DFT results

We ran DFT-PBEsol on HfNbN2 (P-6m2) (+2% uniaxial strain along [11-20], other dimensions held) (remark: without LO-TO splitting) and found that its highest Γ-point phonon frequency is 633 1/cm.

When AgCoO2 (R-3m) (+4.5% shear strain between [0001] and [11-20]) is calculated with PET-OMat-S+D3(BJ) (machine-learned potential) (remark: without LO-TO splitting), the highest Γ-point phonon frequency is 673 1/cm.

We ran DFT-PBEsol on Cu3Pb (P-6m2) (remark: without LO-TO splitting) and found that its highest Γ-point phonon frequency is 207 1/cm.

When Ta2MoHg (Fm-3m) is calculated with DFT (LDA) (remark: without LO-TO splitting), the highest Γ-point phonon frequency is 189 1/cm.

We ran PET-OMat-S (machine-learned potential) on In4AuSb5 (R3m) (remark: without LO-TO splitting) and found that its highest Γ-point phonon frequency is 164 1/cm.

We ran DFT-PBEsol on PtHg2 (P4/mmm) (remark: without LO-TO splitting) and found that its highest Γ-point phonon frequency is 168 1/cm.

When NbC (P-6m2) (on the lattice of NbN) is calculated with PET-MAD-S 1.6 (machine-learned potential) (remark: without LO-TO splitting), the highest Γ-point phonon frequency is 499 1/cm. Measurements on unstrained NbC (Fm-3m) find a zone-centre TO phonon of 17 THz (zone-centre optical mode, TO and LO not distinguished).

We ran DFT-PBEsol on TlGaPAs (R3m) (remark: without LO-TO splitting) and found that its highest Γ-point phonon frequency is 331 1/cm.

When Hf3N4 (Fd-3m) is calculated with DFT-PBEsol (remark: without LO-TO splitting), the highest Γ-point phonon frequency is 814 1/cm.

When In3Ga3As5Sb (Pm) is calculated with DFT-PBE (remark: without LO-TO splitting), the highest Γ-point phonon frequency is 225 1/cm.

We ran DFT-PBEsol on HfGe4SiN8 (R3m) (remark: without LO-TO splitting) and found that its highest Γ-point phonon frequency is 951 1/cm.

We ran DFT-PBEsol on InLiO (P4/mmm) (remark: without LO-TO splitting) and found that its highest Γ-point phonon frequency is 368 1/cm.

When LiBGeO4 (I-4) (+2.4% biaxial strain in the (001) plane, other dimensions held) is calculated with SevenNet-0 (machine-learned potential) (remark: without LO-TO splitting), the highest Γ-point phonon frequency is 855 1/cm.

When alpha-CTa2 is calculated with MACE-MPA-0 (machine-learned potential) (remark: without LO-TO splitting), the highest Γ-point phonon frequency is 574 1/cm.

When a nanosheet of Sb2SeTe2 (+1% uniaxial strain along a shortest lattice vector) is calculated with MACE-MPA-0 (machine-learned potential) (remark: without LO-TO splitting), the highest Γ-point phonon frequency is 186 1/cm.

We ran SevenNet-0 (machine-learned potential) on ordered Ge1.5Si1.5N4 (R-3m) (remark: without LO-TO splitting) and found that its highest Γ-point phonon frequency is 846 1/cm.

We ran PBE+D3(BJ) on GaAlSeS (P3m1) (remark: without LO-TO splitting) and found that its highest Γ-point phonon frequency is 474 1/cm.

When α-Ga (-1.2% biaxial strain in the (001) plane) is calculated with SevenNet-0 (machine-learned potential) (remark: doubtful: it relaxed to a cell whose proportions differ from the given one's by over 8%; without LO-TO splitting), the highest Γ-point phonon frequency is 185 1/cm. Experiment gives unstrained Ga (Cmce) a highest zone-centre phonon of 246 cm⁻¹ (Raman scattering).

When ordered Sc0.8Al0.2N (R-3m) is calculated with PET-OMAD-S (machine-learned potential) (remark: without LO-TO splitting), the highest Γ-point phonon frequency is 680 1/cm.

When ordered In0.5Sc0.5N (R3m) is calculated with DFT-PBE (remark: without LO-TO splitting), the highest Γ-point phonon frequency is 615 1/cm.

We ran PET-OMAD-S (machine-learned potential) on PbSi5C3Ge3 (P3m1) (remark: without LO-TO splitting) and found that its highest Γ-point phonon frequency is 759 1/cm.

When Li3PS4 (I-42m) is calculated with DFT-r2SCAN (remark: without LO-TO splitting), the highest Γ-point phonon frequency is 535 1/cm.

When RhIrAl2 (P4/mmm) is calculated with MACE-MPA-0 (machine-learned potential) (remark: without LO-TO splitting), the highest Γ-point phonon frequency is 387 1/cm.

When ordered Ge0.25Si0.75O2 (Immm) (+6.75% shear strain between [010] and [100]) is calculated with PET-OMat-S (machine-learned potential) (remark: without LO-TO splitting), the highest Γ-point phonon frequency is 883 1/cm.